Simulation summary

When Ir2PtNiSi4 [Pm] is calculated with DFT-PBE, the lattice parameter a is 5.419 Å, the cell length b is 3.494 Å, the lattice parameter c is 6.013 Å and the β (conventional cell) is 90.17 degrees. We ran DFT-PBEsol on the (100) surface plane of monoclinic Nb3CN2 [No. 12] (film thickness 9.4 Å) and found that its work function Φ is 3.92 eV. When an oxygen atom occupying a nitrogen lattice site (O_{N}) (next to 3 Si) in hexagonal ordered Sn1.5Si1.5N4 [No. 174] (1 out of 16) is calculated with mBJ (remark: doubtful), the M_tot per cell is 0.234 μB and the largest atomic spin magnetic moment is 0.010 μB. In experiments on K (Im-3m), the mean surface energy is 0.12 J/m². We ran DFT-PBEsol on the (110) surface plane of body-centered cubic K (film thickness 3.7 Å) and found that its surface energy γ is 0.12 J/m². When the (100) surface plane of marcasite-type OsSb2 (film thickness 6.0 Å) is calculated with DFT (r2SCAN), the nearest-neighbor distance averaged over all atoms is 2.552 Å, the film thickness (nucleus to nucleus) is 5.280 Å and the shortest interatomic distance is 2.545 Å. We ran DFT (r2SCAN) on the (11-20) surface plane of O3-NaFeO2 (film thickness 6.1 Å) (remark: not the ground state) and found that its ionisation energy is 2.57 eV. We ran MACE-MPA-0 (machine-learned potential) on rhombohedral In4Al3GaO12 [No. 146] and found that its elastic-constant Debye temperature T_D is 553.2 K. When the neutral germanium vacancy (V_{Ge}) (site 3 of 4) in monoclinic ordered Si0.5Ge0.5 [No. 8] (biaxial ε_∥ = -2% in (11-20) ({110} in cubic indices), 32 atoms/cell, Ge-rich chemical potentials) is calculated with DFT-PBEsol (remark: doubtful), the defect formation enthalpy ΔH_f is 1.82 eV. In experiments on Mn (I-43m), the work function is 4 eV. When the (001) surface plane of cubic Mn [No. 225] (film thickness 3.5 Å) is calculated with DFT-PBE (remark: doubtful), the work function Φ is 4.46 eV. When orthorhombic Co3Re [No. 44] is calculated with PET-OMat-S (machine-learned potential), the mean atomic volume is 11.7 A^3/atom. We ran DFT-PBEsol on Ge substituting for Sn in SnSiO4 [P21] (1 in 6) and found that its lattice parameter a is 5.212 Å, its cell length b is 8.823 Å, its lattice parameter c is 5.266 Å and its volumetric strain based on volume per atom is -2.222 %. We ran DFT-PBEsol on the (001) surface plane of tetragonal Fe2As [No. 129] (film thickness 17.3 Å) and found that its density of states within about 0.2 eV of the Fermi energy is 0.893 states/eV per atom, its spin polarization near E_F is -59.40 % and its largest atomic spin magnetic moment is 2.471 μB. When neutral antisite yttrium on the niobium sublattice (Y_{Nb}) (site 1 of 2) in monoclinic LaYNb2O8 [No. 5] (24-atom host supercell) is calculated with DFT-PBEsol, the average displacement of first-nearest-neighbor atoms away from the defect site is 0.274 Å and the largest displacement magnitude among host-lattice atoms is 0.331 Å. When MgO (Fm-3m) is measured, the electron affinity is 1 eV. When the (110) surface plane of MgO (film thickness 6.0 Å) is calculated with hybrid DFT (HSE06), the EA is 2.27 eV. We ran r²SCAN+rVV10+SOC on Mn substituting for Mo in WMoN2 [P3m1] (25% Mn) (remark: doubtful) and found that its density of states within about 0.4 eV of the Fermi energy is 0.513 states/eV per atom. When the (010) surface plane of monoclinic AlBN2 [No. 8] (film thickness 4.0 Å) is calculated with PET-OMat-S (machine-learned potential), the surface energy γ is 2.49 J/m². Measurements on GeSe (Pnma) find an electron affinity of 4.27 eV (ionisation energy less the band gap). When a freestanding sheet of alpha-GeSe (2-layer slab) is calculated with DFT (LDA), the EA is 3.76 eV. When substitutional boron (B_{Ge}) in Ge (1 out of 54) is calculated with DFT-PBE, the ΔE_sub is 1.04 eV. When the (100) surface of CoNiSi4 [P4/nmm] (5.6 Å film) is calculated with DFT (LDA) (remark: doubtful: it includes the strain energy of another functional's geometry), the surface energy γ is 1.93 J/m². We ran DFT-PBE on the (110) surface plane of zinc-blende AlP [No. 216] (film thickness 15.6 Å) and found that its surface energy γ is 0.90 J/m². We ran DFT-PBE on the (101) surface plane of tetragonal YB2C2 [No. 127] (film thickness 7.3 Å) (remark: doubtful: it includes the strain energy of another functional's geometry) and found that its surface energy γ is 1.99 J/m². When the (110) surface of γ-TiAl [P4/mmm] (9.9 Å film) is calculated with MACE-MPA-0 (machine-learned potential), the surface energy γ is 1.64 J/m². When a (110)-cut slab of YPtCd (thickness ≈ 8 Å, Mg substituted for the outermost Cd) is calculated with optB88-vdW, the work function Φ is 3.28 eV. Experiment gives GeS0.25Se0.75 (alloy, Pnma) a band gap of 1.27 eV (nanostructure, diffuse reflectance). When a freestanding sheet of orthorhombic ordered GeS0.25Se0.75 [No. 26] (2-layer slab) is calculated with HSE06@PBE, the calculated E_gap is 1.59 eV. When a freestanding sheet of trigonal ordered InSe0.5S0.5 [No. 164] (1 ML) is calculated with PBE+D3(BJ) (remark: doubtful), the EA is 4.33 eV. We ran DFT-PBEsol on the (111) surface of NiSi2 [Fm-3m] (18.7 Å film) and found that its surface energy γ is 1.24 J/m². We ran PET-OMat-S (machine-learned potential) on tetragonal Ni2MnGa [No. 139] and found that its mean atomic volume is 12.1 A^3/atom. When a magnesium atom occupying an antimony lattice site (Mg_{Sb}) in a sheet of GeBiSbSe4 (1 out of 4) is calculated with DFT (LDA) (remark: doubtful), the M_tot per cell is 0.258 μB and the largest atomic spin magnetic moment is 0.020 μB. When the (100) surface of SnSi [Pmma] (8.6 Å film, hydrogen-capped) is calculated with DFT (LDA), the density of states within about 0.2 eV of the Fermi energy is 0.033 states/eV per atom and the surface formation energy with respect to the bulk and H2 molecules is 0.083 J/m². When the (110) surface plane of Heusler Co2FeGe [No. 225] (film thickness 4.0 Å) is calculated with DFT-PBEsol, the density of states within about 0.2 eV of the Fermi energy is 0.888 states/eV per atom, the spin polarization near E_F is -41.90 % and the largest atomic spin magnetic moment is 2.864 μB. We ran PET-MAD-S 1.6+D3(BJ) (machine-learned potential) on the neutral sulfur vacancy (V_{S}) (site 3 of 7) in monoclinic ordered WSe0.25S1.75 [No. 8] (24-atom supercell, referenced to the pure elements) and found that its defect formation enthalpy ΔH_f is 3.79 eV. We ran DFT (LDA) on the (001) surface plane of orthorhombic CaBi2 [No. 63] (film thickness 11.3 Å) (remark: doubtful: it includes the strain energy of another functional's geometry) and found that its surface energy γ is 0.73 J/m².